Simulation summary

Crystal, Symmetry, System, Method, Remark, Result, measured
yttrium aluminum tungsten oxide (YAlWO6), "P312, #149", -, "r2SCAN, from the elastic constants", -, longitudinal sound speed of a polycrystal 6.68 km/s; shear sound speed of a polycrystal 3.59 km/s; Debye temperature from the elastic constants 518 K, -
RhO(OH), Pmn21, -, r2SCAN+D4, -, "strongest infrared line 1769 cm⁻¹; strength of the strongest infrared line 3542 km/mol per formula unit; strength per volume of all the infrared lines 204.01 km/mol per Å³; highest vibration at Γ, without the longitudinal shift 1769 cm⁻¹", -
RbTaF6, R-3, -, r2SCAN+rVV10, -, formation energy -3.55 eV per atom, -
iron zirconium fluoride (FeZrF6), "Immm, #71", -, r2SCAN+U, -, largest atomic moment 3.51 μB; magnetisation 0.00 T; lead of parallel spins over the best other order -1 meV per magnetic atom, -
Ti3W2Mo4C9, R-3m, -, r²SCAN, -, bulk modulus 339 GPa, -
barium manganese bismuth hydride (BaMnBiH), "R-3m, #166", -, r2SCAN+rVV10, -, magnetic moment 0.00 μB per atom, -
zinc nickel oxide (ZnNi2O4), "I41/a, #88", -, r2SCAN+U, -, largest atomic moment 1.00 μB; magnetisation 0.34 T; lead of parallel spins over the best other order 7.8 meV per magnetic atom, -
Mg-Cu compound Mg2Cu, "Fddd, #70", -, GGA-PBE, -, formation energy -0.12 eV per atom, formation enthalpy = -29 kJ/mol (by calorimetry)
RbF3, R-3m, -, HSE, -, calculated least direct gap 4.44 eV, -
Li2Ti2MoOF14, I41/a, -, r2SCAN+rVV10, -, formation energy -3.28 eV per atom, -
GeO, "R3m, #160", -, r2SCAN+rVV10, -, density 4.66 g/cm³; energy above competing phases 514 meV/atom; cohesive energy 4.37 eV/atom, -
Nb2La2N5F, "Cm, #8", -, r2SCANh, -, formation energy -1.85 eV per atom, -
potassium thallium zinc chloride (KTl2ZnCl5), "P21, #4", -, r2SCAN+rVV10, -, volume 26.4 Å³ per atom, -
HfLaO2N, "Ima2, #46", -, an optimally tuned hybrid (PBE-based), -, tuned share of exact exchange at short range 17.2 %; spread of the Wannier function that it's tuned on 2.41 Å², -
iron chromium sulfide (FeCr3S6), "P31m, #157", -, r²SCAN, the magnetic order is undecided, magnetic moment 0.40 μB per atom, -
titanium vanadium fluoride (TiVF6), "P312, #149", transition: Curie, "r2SCAN+U fit to orders, Monte Carlo", -, Curie temperature by the fit to orders 95 K, -
strontium osmium technetium oxide (Sr3Os2Tc2O12), "P-4, #81", -, r²SCAN, -, calculated least direct gap 0.90 eV, -
Mn4SbI5, "P-1, #2", -, r2SCAN+U, -, magnetic moment 0.00 μB per atom, -
titanium niobium gallium carbide (TiNb2GaC2), "P63/mmc, #194", -, r²SCAN, -, magnetic moment 0.00 μB per atom, -
iron tantalum oxide (FeTaO4), "P2/c, #13", -, GGA-PBE, -, largest atomic moment 3.73 μB; magnetisation 0.00 T; lead of parallel spins over the best other order -57 meV per magnetic atom, "FeTaO4 (P42/mnm): ordered moment = 2.96 μB (for Fe, 77 K)"
TbHO, Pnma, -, GGA-PBE, -, bulk modulus 109 GPa, -
Ca-Zn-Bi compound Ca2ZnBi2, "Pmc21, #26", -, r2SCAN+rVV10, -, shear modulus 28 GPa; Young's modulus 68 GPa, -
ThCr2Si2-type Co2BaAs2, "I4/mmm, #139", -, r²SCAN, -, volume 19.8 Å³ per atom, -
cesium uranium selenide (CsU2Se6), "Immm, #71", -, r²SCAN, -, density 6.68 g/cm³; energy above competing phases -11 meV/atom; cohesive energy 4.38 eV/atom; states at Fermi level 0.13 per eV per atom, -
ZrBa2Si2O8, "P4bm, #100", -, r²SCAN, -, magnetic moment 0.00 μB per atom, -
cubic SnCsI3, "Pm-3m, #221", -, r²SCAN, -, volume 48.1 Å³ per atom, "SnCsI3 (Pnma): volume = 43.59 Å³/atom (300 K, diffraction)"
Cs5Co2O8, "Immm, #71", -, r2SCAN+U, -, largest atomic moment 2.86 μB; magnetisation 0.00 T; lead of parallel spins over the best other order -119 meV per magnetic atom, -
TaK2O3F, "I4mm, #107", -, r²SCAN, -, shear modulus 42 GPa; Young's modulus 108 GPa, -
Ba-Th-Pb compound BaThPb2, "Fm-3m, #225", -, r2SCAN+rVV10, -, volume 33.5 Å³ per atom, -
calcium zinc hafnium nitride (Ca2Zn2HfN4), "R-3m, #166", -, r²SCAN, -, magnetic moment 0.00 μB per atom, -
barium thorium phosphide (Ba2ThP2), "R-3m, #166", -, r2SCAN+rVV10, -, exfoliation energy 43.2 meV/Å², -
libethenite-type Zn2PO5H, -, -, r2SCAN+rVV10, -, density 4.10 g/cm³; energy above competing phases 10 meV/atom; cohesive energy 4.56 eV/atom, "Zn2PO5H (tarbuttite, P-1): density = 4.12 g/cm³ (single crystal)"